{"compound": "CdI2-type HfS₂", "method": "r2SCAN+D3(BJ)", "computed smallest valence-to-conduction band gap at the same k-point [eV]": 2.234}
{"compound": "RbTlO", "space_group": "P4/nmm, #129", "system": "(100) surface, 12.7 Å film", "method": "PBE+D3", "computed smallest valence-to-conduction band gap at the same k-point [eV]": 1.087}
{"compound": "K₂PtC₂", "space_group": "P3̄m1, #164", "system": "(112̄0) surface, 12.7 Å film", "method": "HSE06@PBE", "computed smallest valence-to-conduction band gap at the same k-point [eV]": 1.139}
{"compound": "wurtzite GaAs", "system": "(112̄0) surface, 8.1 Å film", "method": "PBE0@PBE", "computed smallest valence-to-conduction band gap at the same k-point [eV]": 2.880, "expt.": "bulk GaAs (zincblende, F-43m): band gap 1.42 eV (300 K, spectroscopic ellipsometry)"}
{"compound": "Hf2ZrS6", "space_group": "R-3", "method": "HSE06@PBE", "computed smallest valence-to-conduction band gap at the same k-point [eV]": 2.449}
{"compound": "HfO₂", "system": "(100) slab, about 9 Å thick, with Sn for the outermost Hf", "method": "PBEsol", "computed smallest valence-to-conduction band gap at the same k-point [eV]": 0.779}
{"compound": "zinc-blende ZnSe", "system": "(110) surface, 10.0 Å film", "method": "PBE", "computed smallest valence-to-conduction band gap at the same k-point [eV]": 1.925, "expt.": "bulk ZnSe (F-43m): band gap 2.7 eV (bulk)"}
{"compound": "Bi2SSe2", "space_group": "R-3m", "system": "sheet, 1 layer", "method": "HSE06", "computed smallest valence-to-conduction band gap at the same k-point [eV]": 1.791}